Computed values

1. diantimony trisulfide, two-dimensional structure, -1.5% equibiaxial in-plane strain: optB88-vdW ionization potential (IP) 5.59 eV
2. ordered In<sub>0.5</sub>Ga<sub>0.25</sub>Al<sub>0.25</sub>P<sub>0.5</sub>As<sub>0.5</sub> [#6], +2.4% biaxial strain parallel to (010): PBE longest As bond length in the first coordination shell 2.713 Å, (010) out-of-plane strain -1.328 %
3. TiCoAl<sub>2</sub> [#225]: PET-OMat-S (machine-learned potential) lowest ω<sub>opt</sub>(Γ) (< 0 if imaginary) 116.8 1/cm
4. ordered Sn<sub>0.2</sub>Ge<sub>0.1</sub>Si<sub>0.7</sub> [#44], strained +3% in shear between [001] and [100]: GFN1-xTB (tight binding) strain energy E<sub>s</sub> 2.455 meV atom⁻¹, shearing stress 1.108 GPa
5. Ba<sub>2</sub>ZrSnO<sub>6</sub> [#123]: LDA enthalpy of formation -3.16 eV atom⁻¹
6. 4H diamond (C) [P63/mmc], +0.8% uniaxial strain along [0001]: LDA average high-frequency dielectric constant 5.794, static refractive index n(0) averaged over directions 2.407, double refraction (n<sub>e</sub> − n<sub>o</sub>) 0.064; vs lab value: unstrained C (diamond, Fd-3m): electronic permittivity = 5.7, refractive index = 2.42 (at 514.5 nm); unstrained C (graphite, P63/mmc): size of the birefringence = 0.5 (single crystal)
7. Ca<sub>3</sub>La<sub>3</sub>Sn<sub>2</sub> [#47]: PBEsol enthalpy of formation -0.44 eV atom⁻¹
8. Rb<sub>2</sub>Mg<sub>2</sub>SbBi [#99], +2% [001] uniaxial strain, lateral dimensions fixed: PBE+D3(BJ) calculated bandgap 0.58 eV
9. ReAg [#221]: RPBE (remark: without LO-TO splitting) highest phonon wavenumber at q = 0 (without LO–TO splitting) 188 1/cm
10. BaNi<sub>2</sub>In<sub>9</sub> [#191]: PBE unit-cell parameter a 8.867 Å, c lattice constant 4.382 Å
11. K<sub>2</sub>AgFeF<sub>6</sub> [#225], uniaxial [111] strain of -2%: PBE+U (remark: not the ground state; doubtful) hole effective mass (harmonic mean over directions) 1.683 m0
12. potassium germanium fluoride [#164], uniaxial [0001] strain of -1%: r2SCAN mean atomic volume 13.9 Å3/atom; vs lab value: unstrained K2GeF6 (P-3m1): volume = 14.13 Å³/atom (diffraction)
13. MgGeO<sub>2</sub> [#38], P = 10 GPa: PBEsol unit-cell parameter a 2.936 Å, lattice parameter b 3.039 Å, c lattice constant 9.450 Å, ρ<sub>calc</sub> 5.078 g cm⁻³, average distance from each atom to its closest neighbor 1.962 Å, shortest Ge nearest-neighbour distance 1.920 Å
14. Sr2BiNbO6 [Pmm2], on the lattice of Ba2BiNbO6: mBJ calculated minimum direct band gap 2.590 eV
15. WMoO6 [Pmc21], +1.5% biaxial strain in the (001) plane, other dimensions held: rev-vdW-DF2 average distance from each atom to its closest neighbor 1.791 Å, shortest O nearest-neighbour distance 1.679 Å, longest O bond length in the first coordination shell 2.099 Å
16. CaMn<sub>2</sub>PAs [#156]: PBEsol near-Fermi-level density of states (DOS, window half-width ≈ 0.2 eV) 0.566 states/eV per atom, maximum spin magnetic moment on a single atom 3.025 Bohr magnetons
17. Cd3Hg3S4Se2 [Cm]: Stillinger-Weber (force field) mean atomic volume 25.9 Å3/atom
18. dirubidium selenide [#194], P = 0.5 GPa: PET-OMAD-S (machine-learned potential) lowest ω<sub>opt</sub>(Γ) (< 0 if imaginary) 48.44 1/cm
19. calcium dicarbide [#166]: PBEsol enthalpy of formation 0.11 eV atom⁻¹; vs lab value: CaC2 (I4/mmm): formation enthalpy = -62.7 kJ/mol (298 K)
20. W2MoS6, sheet: HSE06@PBE calculated minimum direct band gap 2.470 eV
21. HfGeSi<sub>2</sub>O<sub>8</sub> [#156]: PBEsol ρ<sub>calc</sub> 2.891 g cm⁻³, average distance from each atom to its closest neighbor 1.659 Å, unit-cell parameter a 5.569 Å, c lattice constant 9.308 Å, mean Hf-site bond distance (CN = 4) 1.906 Å
22. Cs<sub>2</sub>Li<sub>3</sub>CoO<sub>4</sub> [#72]: PBE+U mean atomic volume 15.3 Å3/atom
23. ordered Sn<sub>0.375</sub>Si<sub>0.125</sub>Ge<sub>0.5</sub> [#215]: PET-OMat-S (machine-learned potential) enthalpy of formation 0.06 eV atom⁻¹
24. SbB<sub>2</sub>N<sub>3</sub> [#155], lattice fixed to that of AlB<sub>2</sub>N<sub>3</sub>: rVV10 near-Fermi-level density of states (DOS, window half-width ≈ 0.4 eV) 0.078 states/eV per atom
25. PbZn<sub>2</sub>PSb [#99]: PW91 near-Fermi-level density of states (DOS, window half-width ≈ 0.2 eV) 0.377 states/eV per atom
26. ordered TiSi<sub>0.625</sub>Ge<sub>0.375</sub> [#6], +2% equibiaxial strain in (001), other strain components zero: PBEsol average distance from each atom to its closest neighbor 2.645 Å, shortest Si nearest-neighbour distance 2.619 Å, longest Si bond length in the first coordination shell 3.124 Å
27. RuNb<sub>3</sub>O<sub>8</sub> [#71]: SCAN (remark: doubtful: it includes the strain energy of another functional's geometry) enthalpy of formation -2.55 eV atom⁻¹
28. HfNb<sub>2</sub>CN<sub>2</sub> [#156]: r2SCAN unit-cell parameter a 3.168 Å, c lattice constant 7.757 Å, ρ<sub>calc</sub> 9.955 g cm⁻³, average distance from each atom to its closest neighbor 2.225 Å, shortest C nearest-neighbour distance 2.227 Å, longest C bond length in the first coordination shell 2.256 Å
29. SnSi2 [P3m1]: PET-OMat-S (machine-learned potential) mean atomic volume 25.2 Å3/atom
30. ordered Cd<sub>0.5</sub>Zn<sub>0.5</sub>SiO<sub>3</sub> [#146]: HSE06@PBE calculated bandgap 4.77 eV
31. ordered Cd<sub>0.5</sub>Zn<sub>0.5</sub>Se<sub>0.5</sub>Te<sub>0.5</sub> [#156], +1% biaxial strain parallel to (0001): PBEsol (0001) out-of-plane strain -0.689 %
32. WAl [#123], lattice fixed to that of TiAl: PBE near-Fermi-level density of states (DOS, window half-width ≈ 0.2 eV) 0.808 states/eV per atom, Fermi-surface average of v<sub>F</sub> 5.702 10⁵ m/s, single-crystal elastic constant C11 282.8 GPa, single-crystal elastic constant C12 66.61 GPa, single-crystal elastic constant C13 135.2 GPa, single-crystal elastic constant C33 200.7 GPa